| crystal | space group | system | theory | remark | atomic volume [Å3/atom] | measured |
|---|---|---|---|---|---|---|
| NdGdBiSb3 | C2/m | - | PBE+U | - | 29.7 | - |
| omega-phase Ti | - | - | OFR2 | - | 16.7 | Ti (P63/mmc): volume = 17.66 Å³/atom (diffraction) |
| Y4Pt3Ga | Pmm2 | -2% biaxial strain in the (001) plane | HISS+SOC | - | 22.1 | - |
| Sn₂BO₃Br | P321, trigonal | - | MACE-MPA-0 (machine-learned potential) | - | 19.6 | - |
| Bi₂CuNaO₂S₂ | P4̄m2, tetragonal | - | MACE-MPA-0+D3(BJ) (machine-learned potential) | - | 16.8 | - |
| InSc₆YN₈ | C2/m, monoclinic | +1% biaxial strain in the (001) plane | PBEsol | - | 12.0 | - |
| brookite TiO₂ | Pbca, orthorhombic | - | r2SCAN | - | 10.8 | volume = 10.72 Å³/atom (diffraction) |
| Pb2PdO3 | Immm | - | MACE-MPA-0 (machine-learned potential) | - | 16.2 | - |
| ZnSnO₂ | P2₁/m, monoclinic | at 5 GPa | MACE-MPA-0+D3(BJ) (machine-learned potential) | - | 13.7 | - |
| AgFe₈ | I4/mmm, tetragonal | - | PBEsol | - | 11.8 | - |
| Mo₄Ti₃ | I4/mmm, tetragonal | - | r2SCAN | - | 16.0 | - |
| Rh₂PuSi₂ | I4/mmm, tetragonal | - | MACE-MPA-0 (machine-learned potential) | not the ground state | 16.8 | - |